Formula & Symmetry & Case & lab value & Functional & Remark & Result \\
\hline
tetragonal Sr₂TaNb₄O₉ & P4/mmm & - & - & r2SCAN+rVV10 & - & contrast of the reflectance between polarisations at 633 nm 0 points \\
Heusler-type trimanganese silicide & - & - & formation enthalpy = -114 kJ/mol (298 K) & r²SCAN & - & energy of formation -0.20 eV/atom \\
(100)-oriented B2 thallous chloride surface & - & - & - & r²SCAN & - & ionization energy 5.22 eV \\
Mg4Te3Se & P-4m2 & - & - & r2SCAN+rVV10 & - & energy of formation -1.12 eV/atom \\
monoclinic Sc₅As₂Se₄ & C2/m & - & - & r2SCAN+rVV10 & - & resistivity times mean free path 31.8 10⁻¹⁶ Ω m²; resistivity times mean free path, along the best axis 27.2 10⁻¹⁶ Ω m²; resistivity times mean free path, along the worst axis 35.8 10⁻¹⁶ Ω m²; spin polarisation of the current, negative for the minority spin 0.00 % \\
Sr2Ga & C2/m & - & - & r²SCAN & - & root-mean-square Fermi velocity 2.94 10⁵ m/s; plasma frequency along a 2.18 eV; plasma frequency along b 2.38 eV; plasma frequency along c 1.67 eV; difference between the highest and the lowest plasma frequency in r2SCAN 0.72 eV \\
Sc4In2O & I4/mmm & - & - & r²SCAN & - & free path beyond which half of the heat is carried at 300 K by the Boltzmann equation in r2SCAN 44.3 nm; share of the heat-carrying phonons' scattering that is by four-phonon collisions at 300 K by the Boltzmann equation in r2SCAN 9.1 % \\
AlTi₄N₃ MAX phase & - & double counting: following, bands: r2scan, kelvin: 600, wavelength: 5000 & AlTi4N3 (P63/mmc): band gap = 0 eV (a metal, no gap) & r2SCAN+DMFT at 600 K with no U on the anions & - & paramagnet's gap in DMFT's optics 0.0 eV; reflectance at 5000 nm by DMFT 75 %; absorption coefficient at 5000 nm by DMFT 17.4 per μm; weight of the conductivity under 0.5 eV by DMFT, as a share of the bands' 106 %; solar absorptance of a flat surface by DMFT 39.5 %; daylight transmittance of a metal's 10 nm film by DMFT 28 % \\
monoclinic La₂HgS₄ & C2/m & - & - & r2SCAN's bands fitted to HSE06's (with spin-orbit coupling) & - & band gap of the bands used, in HSE06 with spin-orbit coupling 3.12 eV \\
tetragonal Zn₂GeSiP₄ & I4̄ & - & - & G0W0 with spin-orbit coupling & - & computed band gap 2.04 eV \\
monoclinic Nb₅Rh & C2/m & - & - & r²SCAN & - & density 9.13 g/cm³; energy above competing phases 57 meV/atom; cohesive energy 6.43 eV/atom; states at Fermi level 0.68 per eV per atom \\
monoclinic Sc₃SbSe₂ & C2/c & - & - & a learned potential, quasi-harmonic to first order, on a structure that the potential relaxed and DFT didn't & - & mean linear thermal expansion at 300 K by a learned potential 12.6 10⁻⁶/K; mean linear thermal expansion from 300 to 1000 K by a learned potential 13.1 10⁻⁶/K; mean Grüneisen parameter at 300 K by a learned potential 1.72; thermal pressure coefficient at 300 K by a learned potential 3.11 MPa/K \\
trigonal InSiTe₃ & P3̄1m & - & - & a photodiode's simulation (drift-diffusion, with HSE06's gap and AMSET on r2SCAN's bands) & - & photodiode bandwidth 3.67 GHz; bandwidth-efficiency product 3.67 GHz; saturation current density 300.6 A/cm²; quantum efficiency at 670 nm 100 % \\
(022̄1)-oriented rhombohedral Hf₂NiGa₃ surface & R3̄m & - & - & r²SCAN & - & work function 4.08 eV \\
hexagonal TmPdZn & P6̄2m & - & - & r²SCAN & - & shear modulus 26 GPa; Young's modulus 73 GPa \\
Ta2TeSe2 & P21/m & - & - & G0W0 from r2SCAN & - & lifetime of electrons at 2 eV by G0W0 6.1 fs; inelastic mean free path of electrons at 2 eV by G0W0 1.5 nm; inelastic mean free path of electrons at 5 eV by G0W0 0.7 nm; lifetime of holes at 2 eV by G0W0 5.0 fs; inelastic mean free path of holes at 2 eV by G0W0 1.77 nm \\
trigonal CaMg₂Bi₂ & P3̄m1 & - & thermal conductivity = 2.9 W/(m K) (polycrystal, 302 K, less the electrons' part) & Boltzmann equation in r2SCAN & - & share of the lattice thermal conductivity that is tunnelling between modes at 300 K by the Boltzmann equation in r2SCAN 1.10 %; ratio of the best direction's lattice thermal conductivity to the worst's at 300 K by the Boltzmann equation in r2SCAN 1.05; lattice thermal conductivity in its worst direction at 300 K by the Boltzmann equation in r2SCAN 4.65 W/(m K); mean width of the phonons, as a share of their frequency, at 300 K by the Boltzmann equation in r2SCAN 1.50 %; mean lattice thermal conductivity at 300 K by the Boltzmann equation in r2SCAN 4.72 W/(m K); mean lattice thermal conductivity in r2SCAN at 300 K in grains of 20 nm 1.48 W/(m K) \\
monoclinic Th₄SiBi₃ & P2/c & - & - & r2SCAN+rVV10 & - & energy of formation -0.79 eV/atom \\
tetragonal sodium cerium double molybdate (NaCeMo₂O₈) & I4̄ & - & - & r2SCAN+U & - & computed least direct gap 1.30 eV \\
tetragonal ordered Ga₀.₇₅Al₀.₂₅P & I4̄2m & - & - & PBEsol, with HSE06's band energies & - & acoustic phonons' share of the electrons' resistance, to the nearest 5% 25 %; momentum relaxation time of electrons 62 fs; electron mobility from full matrix elements, along the best axis 310 cm²/(V s); size of the Seebeck coefficient with 10¹⁸ electrons per cm³, by that model 470 μV/K; electrons' density-of-states mass on HSE06's bands 1.31 mₑ; electron mobility in the basal plane, where the crystal is tetragonal, trigonal or hexagonal 260 cm²/(V s) \\
K2Zn3Se4 & Ibam & - & - & r²SCAN & - & net moment 0.00 μB/atom \\
orthorhombic CsLuZnTe₃ & Cmcm & - & - & r2SCAN's bands fitted to HSE06's (with spin-orbit coupling) & - & band gap of the bands used, in HSE06 with spin-orbit coupling 1.81 eV \\
orthorhombic CaNiIn₄ & Cmcm & compare: mixture & - & PBEsol against the same mixture relaxed again & - & energy in PBEsol above the mixture of its competing phases -3 meV per atom \\
C-type lutetium disilicate & - & - & optical gap = 7.15 eV (10 K, exciton peak in synchrotron VUV luminescence excitation) & an optimally tuned hybrid with spin-orbit coupling & - & computed band gap 8.04 eV \\
Cd2Si2As3P & C2 & - & - & Boltzmann equation in r2SCAN & - & share of the lattice thermal conductivity that is tunnelling between modes at 300 K by the Boltzmann equation in r2SCAN 0.71 %; ratio of the best direction's lattice thermal conductivity to the worst's at 300 K by the Boltzmann equation in r2SCAN 1.19; lattice thermal conductivity in its worst direction at 300 K by the Boltzmann equation in r2SCAN 7.64 W/(m K); mean width of the phonons, as a share of their frequency, at 300 K by the Boltzmann equation in r2SCAN 0.96 %; mean lattice thermal conductivity in r2SCAN at 300 K 8.37 W/(m K) \\
monoclinic Ca₂GeSiN₄ & Pc & - & - & r²SCAN & - & energy of formation -1.13 eV/atom \\
tetragonal lithium calcium orthosilicate (Li₂CaSiO₄) & I4̄2m & - & - & TASK & - & computed excess of the least direct gap over the band gap in TASK 0.08 eV \\
β-trisilicon tetranitride & - & temperature: 300 & thermal conductivity = 0.3 W/(cm K) (β, ceramic, 298 K, hot-pressed) & Boltzmann equation in r2SCAN & - & mean lattice thermal conductivity in r2SCAN at 300 K 194.2 W/(m K); lattice thermal conductivity in its worst direction at 300 K by the Boltzmann equation in r2SCAN 133.00 W/(m K); ratio of the best direction's lattice thermal conductivity to the worst's at 300 K by the Boltzmann equation in r2SCAN 2.38; mean width of the phonons, as a share of their frequency, at 300 K by the Boltzmann equation in r2SCAN 0.18 %; share of the lattice thermal conductivity that is tunnelling between modes at 300 K by the Boltzmann equation in r2SCAN 0.10 % \\
rhombohedral Y₂SiI₂ & R3̄m & - & - & HSE06 & - & computed band gap 0.48 eV \\
tetragonal MoZn₃ & I4/mmm & - & - & r²SCAN & - & bulk modulus 140 GPa \\
La7GeP5 & Cmcm & - & - & r2SCAN+rVV10 & the magnetic order is undecided & largest atomic moment 0.09 μB; magnetisation 0.02 T; size of the spin polarisation at Fermi level 1 % \\
Hf3PbO & Cmcm & - & - & r²SCAN & - & volume 18.1 Å³/atom \\